formula, space group, system, method, remark, result, measured
CuI doped to 10^16.5 cm⁻³ with lithium and grown at 260 °C with the anion chemical potential a fraction 0.92 of the way from the anion-poor to the anion-rich limit, -, -, VASP (PBEsol with hybrid band edges), -, log10 of the holes per cm³ 19.11; log10 of the compensating charge per cm³ 17.03; log10 of the solubility per cm³ 21.29; supersaturation -0.507 eV, -
MoTiS, P4/nmm, -, rev-vdW-DF2, -, "barrier to sliding 11.30 meV/Å²; barrier to sliding, at the harder gap if there are two 11.30 meV/Å²", -
cation-first MgCd3Se4/In2PAs interface with In2PAs under +0.5% strain, -, -, GGA-PBEsol, -, size of the barrier's strain 0.551 %, -
Pt3ThB2, P6/mmm, -, r2SCAN+rVV10, -, formation energy -0.52 eV per atom, -
B2 YZn, Pm-3m, -, r²SCAN, -, magnetic moment 0.00 μB per atom, -
SnCoY, Pnma, -, r²SCAN, -, formation energy -0.50 eV per atom, -
LaThB2C2, C2/m, (11-2) surface, r²SCAN, -, work function 2.61 eV, -
Si(111)–CH3 (ε = +0.5%), -, -, HSE, -, ionisation potential 4.10 eV; electron affinity 3.01 eV, -
ThSbTe, P4/nmm, -, r2SCAN+rVV10, -, volume 29.8 Å³ per atom, -
Pd4Tb8Ba3LiO20, P1, -, r²SCAN, 4f moments left out; the magnetic order is undecided, magnetic moment 0.03 μB per atom, -
HgGeO3, R-3, -, r2SCAN+rVV10, -, density 9.05 g/cm³; cohesive energy 3.93 eV/atom, -
Rh5ScCsAs2, P4/mmm, -, GGA-PBE, -, theoretical band gap 0.00 eV, -
WKRbO4, C2/m, -, r²SCAN, -, density 4.57 g/cm³; energy above competing phases 7 meV/atom; cohesive energy 5.34 eV/atom, -
CdGaI3, R-3, -, r2SCAN+rVV10, -, magnetic moment 0.00 μB per atom, -
BaMg2Ag3, I4/mmm, -, r²SCAN, -, volume 26.4 Å³ per atom, -
Rh3LaSi2, Imma, -, r²SCAN, -, volume 16.4 Å³ per atom, -
α-NdB3O6, -, -, "a learned potential, on slabs that it relaxed and DFT didn't", -, "mean surface energy of the equilibrium shape, from slabs that a learned potential relaxed and DFT didn't 0.84 J/m²; share of the equilibrium shape on its main form of face, from slabs that a learned potential relaxed and DFT didn't 31 %; flatness of the equilibrium shape, from slabs that a learned potential relaxed and DFT didn't 1.25; elongation of the equilibrium shape, from slabs that a learned potential relaxed and DFT didn't 1.45; sphericity of the equilibrium shape, from slabs that a learned potential relaxed and DFT didn't 0.86", -
AuPt2Ti, P4/nmm, -, r²SCAN, -, density 16.83 g/cm³; energy above competing phases 36 meV/atom; cohesive energy 5.58 eV/atom; states at Fermi level 0.48 per eV per atom, -
(101) NiV surface, P4/mmm, non-spin-polarized, GGA-PBE, -, surface energy 2.47 J/m², -
InBr2F, C2/m, -, r2SCAN+rVV10, -, electron effective mass 0.50 electron masses, -
InCuSeS, I2_12_12_1, -, HSE, -, theoretical least direct gap 1.01 eV, "InCuSeS (alloy, I-42d): band gap 1.2 eV"
Ba2CaO6, P2_1/c, -, r2SCAN+rVV10, -, density 4.96 g/cm³; energy above competing phases 49 meV/atom; cohesive energy 4.78 eV/atom, -
BeSiAs2, Pmc2_1, -, "the study of doping limits (r2SCAN, against HSE06's band edges)", -, p-type doping limit above the valence-band top -0.54 eV; n-type doping limit below the conduction-band bottom -0.01 eV, -
BaRaLi2H6, Fm-3m, -, r²SCAN, -, binding energy of a hydrogen-like acceptor 41.24 meV; orbital radius of a hydrogen-like acceptor 12.4 Å; binding energy of a hydrogen-like donor 31.50 meV; orbital radius of a hydrogen-like donor 16.3 Å; static permittivity that screens a point charge 13.9, -
VOF3, Cc, -, r2SCAN+rVV10, -, theoretical least direct gap 3.24 eV, -
Au3Pd/Re(0001) system at a strain of +0.8% and a temperature of 90 °C, -, -, RPBE energies in a Boltzmann average over cells with 0 to 3 CO, -, CO coverage 0.006 ML, -
RbIF4, I4/mcm, interstitial H, "the study of a defect (r2SCAN+rVV10, against HSE06's band edges)", -, "defect's formation energy in mid-gap, under the growth that favours it 2.04 eV; formation energy of interstitial H⁺ at the valence-band top, from H2 gas -1.20 eV", -
Pd2Zr2P3, R-3m, -, r²SCAN, -, theoretical band gap 0.00 eV, -
"CuGaS2 with 47% CuGaSe2, doped with 10^20.7 cm⁻³ Zn and 10^20.7 cm⁻³ Ag, grown at 950 °C with anion share 1 and copper share 1", -, -, VASP (PBEsol with hybrid band edges), -, log10 of the holes per cm³ 18.23; supersaturation -0.198 eV, -
BeCuBr3, P222_1, -, r2SCAN+rVV10, -, volume 24.0 Å³ per atom, -
TlBF6, P2_1, -, G0W0 from r2SCAN, -, theoretical band gap by G0W0 4.99 eV, -
Pt3Ca5, I4/mcm, -, r²SCAN, -, formation energy -0.87 eV per atom, -